DFT results

crystal	symmetry	case	theory	remark	result	measured
NiO	-	sheet	HSE	doubtful: the run may have ended in a false, metastable or unconverged electronic or spin state	largest spin moment on one atom 1.221 μB	-
B3Al2Sb5	I-4m2	-	PET-MAD-S 1.6+D3(BJ) (machine-learned potential)	-	volume 22 Å³ per atom	-
MoTeSe	-	sheet	r²SCAN	-	lowest optical phonon at the zone centre (negative if imaginary) 87.86 cm⁻¹	-
LaTiO2S	P4/mmm	-	SevenNet-0 (machine-learned potential)	-	volume 15 Å³ per atom	-
AlWCo6	P4/mmm	-	DFT-LDA	-	net magnetic moment 0.1 μB per atom	-
NaFeO2	C2/m	(100) plane strained biaxially by +1%, remaining dimensions unchanged	WC+U	-	largest spin moment on one atom 4.168 μB	unstrained NaFeO2 (β, Pna21): ordered moment 4.2 μB (for Fe, 290 K)
In2AlP2As	P3m1	-	AM05	-	calculated band gap 0.7 eV	-
BiSbSeTe2	R3m	under biaxial strain of +2.4% in the (0001) plane	PBE+D3(BJ)	-	volume 31 Å³ per atom	-
SrCaFe2Bi4	P4mm	-	GGA-PBE	not the ground state	volume 28 Å³ per atom	-
CuAl	P-6m2	-2.25% uniaxial deformation along [0001]	EAM (force field)	-	lowest optical phonon at the zone centre (negative if imaginary) 161.6 cm⁻¹	-
MnP-type PtSi	-	-	SCAN	doubtful: it includes the strain energy of another functional's geometry	formation energy -0.8 eV per atom	formation enthalpy -0.62 eV/atom (298.15 K)
InLiO	P4/mmm	-	GGA-PBEsol	-	volume 13 Å³ per atom	-